At the PET-OMat-S (machine-learned potential) level, wurtzite GaSb (-2% (10-10) biaxial strain) (remark: without LO-TO splitting) shows a highest zone-center phonon of 217 cm-1. Measurements on unstrained GaSb (zinc blende, F-43m) find a highest zone-centre phonon of 225.6 cm⁻¹ (Raman scattering).
At the MACE-MPA-0 (machine-learned potential) level, HgMg₂S₃ [P6₃mc] (remark: without LO-TO splitting) shows a highest zone-center phonon of 362 cm-1.
According to PET-OMat-S+D3(BJ) (machine-learned potential), BiSbSeTe₂ [R3m] (+2.4% (0001) biaxial strain) (remark: without LO-TO splitting) has a highest zone-center phonon of 164 cm-1.
At the GFN1-xTB (tight binding) level, CSi₇ [Amm2] (remark: without LO-TO splitting) shows a highest zone-center phonon of 509 cm-1.
According to GGA-PBE, ZrSi [Cmmm] (with the lattice vectors of TiSi) (remark: without LO-TO splitting) has a highest zone-center phonon of 430 cm-1.
At the AM05 level, zinc-blende GaN [F-43m] (remark: without LO-TO splitting) shows a highest zone-center phonon of 539 cm-1. Measurements on it find a highest zone-centre phonon of 552 cm⁻¹.
According to PET-OMat-S (machine-learned potential), VZr₂CN₂ [Immm] (remark: without LO-TO splitting) has a highest zone-center phonon of 662 cm-1.
At the PET-OMat-S (machine-learned potential) level, C15 TiCo2 [Fd-3m] (remark: without LO-TO splitting) shows a highest zone-center phonon of 366 cm-1.
At the Stillinger-Weber (force field) level, Cd₃HgSTe₃ [Pm] (remark: without LO-TO splitting) shows a highest zone-center phonon of 325 cm-1.
According to GGA-PBEsol, cristobalite-type BPO₄ (with the lattice vectors of BAsO₄) (remark: without LO-TO splitting) has a highest zone-center phonon of 1108 cm-1.
According to PET-MAD-S 1.6 (machine-learned potential), rock-salt ScN (+2.4% uniaxial deformation along [110]) (remark: without LO-TO splitting) has a highest zone-center phonon of 380 cm-1. In experiments on ScN (Fm-3m), the highest zone-centre phonon is 340.7 cm⁻¹ (film, spectroscopic ellipsometry).
According to GGA-PBEsol, ordered Sc₀.₅In₀.₅N [C2/m] (-1.5% (001) biaxial strain) (remark: without LO-TO splitting) has a highest zone-center phonon of 599 cm-1.
According to GGA-PBEsol, Zn3S2Se [Imm2] (-3% biaxial strain in the (010) plane, other dimensions held) (remark: without LO-TO splitting) has a highest zone-center phonon of 356 cm-1.
At the MACE-MPA-0 (machine-learned potential) level, TaCuAl [Cmmm] (remark: without LO-TO splitting) shows a highest zone-center phonon of 314 cm-1.
At the MACE-MPA-0 (machine-learned potential) level, Mg₂TiGeO₆ [R3] (remark: without LO-TO splitting) shows a highest zone-center phonon of 670 cm-1.
According to PET-MAD-S 1.6 (machine-learned potential), rock-salt SrS [Fm-3m] (+2% uniaxial strain along [001]) (remark: without LO-TO splitting) has a highest zone-center phonon of 194 cm-1. In the lab, unstrained SrS (NaCl type, Fm-3m) shows a zone-centre TO phonon of 194 cm⁻¹.
According to GGA-PBE, CuPt-ordered Ga₀.₅Al₀.₅As (remark: without LO-TO splitting) has a highest zone-center phonon of 348 cm-1.
According to GGA-PBEsol, Ca₃P₂ [P-3m1] (-1% uniaxial deformation along [11-20]) (remark: without LO-TO splitting) has a highest zone-center phonon of 277 cm-1.
At the revPBE+D3(BJ) level, CuAu-ordered Ga₀.₅Al₀.₅N (-3% uniaxial deformation along [001]) (remark: without LO-TO splitting) shows a highest zone-center phonon of 703 cm-1.
According to SCAN, cubic NbC (remark: without LO-TO splitting) has a highest zone-center phonon of 491 cm-1. When it is measured, the zone-centre TO phonon is 17 THz, or 567 cm⁻¹ (zone-centre optical mode, TO and LO not distinguished).
At the PET-OMAD-S (machine-learned potential) level, a sheet of MoReS4 (remark: without LO-TO splitting) shows a highest zone-center phonon of 405 cm-1.
According to MACE-MPA-0 (machine-learned potential), Ba₃NSb [Pm-3m] (with the lattice vectors of Sr₃NSb) (remark: without LO-TO splitting) has a highest zone-center phonon of 163 cm-1.
At the SevenNet-l3i5 (machine-learned potential) level, MnAl [Pm-3m] (remark: without LO-TO splitting) shows a highest zone-center phonon of 305 cm-1.
According to GGA-PBE, AgLi₃Se₂ [R-3m] (remark: without LO-TO splitting) has a highest zone-center phonon of 435 cm-1.
According to PET-MAD-S 1.6 (machine-learned potential), a sheet of Bi2Te2Se (+0.8% biaxial strain in its plane) (remark: without LO-TO splitting) has a highest zone-center phonon of 165 cm-1.
According to SevenNet-l3i5 (machine-learned potential), AlInGa₂O₆ [R3] (remark: without LO-TO splitting) has a highest zone-center phonon of 653 cm-1.
At the PET-OMat-S (machine-learned potential) level, Fe3Co2Pd [P4/mmm] (remark: without LO-TO splitting) shows a highest zone-center phonon of 260 cm-1.
According to PET-OMat-S (machine-learned potential), PtCu₂Al [R-3m] (remark: without LO-TO splitting) has a highest zone-center phonon of 310 cm-1.
According to PET-OMAD-S (machine-learned potential), Hg₄PbSiP₄ [Amm2] (remark: without LO-TO splitting) has a highest zone-center phonon of 493 cm-1.
According to GGA-PBEsol, WZ InAs ((11-20) plane strained biaxially by +1%, remaining dimensions unchanged) (remark: without LO-TO splitting) has a highest zone-center phonon of 206 cm-1. As measured, InAs (P63mc) has a highest zone-centre phonon of 217.2 cm⁻¹ (nanostructure, 78 K, Raman scattering).
At the MACE-MPA-0 (machine-learned potential) level, Ta₃Nb₃C₂S₄ [P-3m1] (remark: without LO-TO splitting) shows a highest zone-center phonon of 571 cm-1.
According to PET-OMat-S (machine-learned potential), Ba₂FeCoO₆ [Fm-3m] (remark: without LO-TO splitting) has a highest zone-center phonon of 408 cm-1.